First-principles data

Within PBEsol, FrOsF6 in R-3m is found to have an E_form of -2.2 eV/atom.

Ra2ZnSeO6 in Fm-3m (on the lattice of Ra2ZnTeO6) was studied in revTPSS, where its D(E) averaged from about 0.2 eV below to about 0.2 eV above EF equals 0.417 states/eV per atom.

Ba3SrTa2O9 in P-3m1 was studied in HSE06, where its cell volume per atom equals 16 Å³/atom. In experiments on Ba3SrTa2O9 (P63/mmc), the volume is 16.34 Å³/atom (diffraction).

monoclinic F1 O2 Pb1 Sb1 in P21/m, monoclinic was studied in PBEsol, where its electron effective mass m* equals 0.58 m₀.

monoclinic Ir1 Ru1 in C2/m, monoclinic was studied in RPA@r²SCAN, where its E_form equals -0.1 eV/atom.

Within RPA@r²SCAN, rhombohedral As1 Ge1 Na1 in R3m, rhombohedral is found to have an E_form of -0.3 eV/atom.

triclinic Ca2 O3 S3 Sc1 W1 in P1, triclinic was studied in r²SCAN+D3(BJ)-ATM, where its cell volume per atom equals 17 Å³/atom.

cubic Ga1 Mg1 Rh1 Ti1 in F-43m, cubic was studied in LAK, where its E_form equals -0.6 eV/atom.

Within AM05, HfTiIr6 in Fm-3m is found to have a D(E) averaged from about 0.4 eV below to about 0.4 eV above EF of 0.745 states/eV per atom.

Within rVV10, trigonal Hf2 S1 Se5 Sn1 in P3m1, trigonal (under uniaxial strain of +2.4% in the [11-20] direction) (remark: without LO-TO splitting) is found to have a top zone-centre optical mode of 275 1/cm.

Within SCAN+rVV10, trigonal Mn1 Ni1 O6 Pd1 in P312, trigonal is found to have an E_form of -1.2 eV/atom.

Co2AlSi in Fm-3m (+1.6% biaxial strain in the (110) plane, other dimensions held) was studied in MACE-MPA-0 (machine-learned potential) (remark: without LO-TO splitting), where its top zone-centre optical mode equals 337 1/cm.

Au4Pb4Bi3Sb in P-43m was studied in PBEsol, where its cell volume per atom equals 28 Å³/atom.

Within HSE06, ScPdCu in I4mm is found to have a computed energy gap of 0.0 eV.

Within PET-OMAD-S (machine-learned potential), W3Te in Pm-3n is found to have a minimum optical phonon frequency ω_min at the Γ point (imaginary modes negative) of 28.34 1/cm.

tetragonal Ag1 O4 Pb1 Sc1 in I-4, tetragonal was studied in WC (remark: doubtful: it relaxed to a cell whose proportions differ from the given one's by over 8%), where its electron effective mass m* equals 0.66 m₀.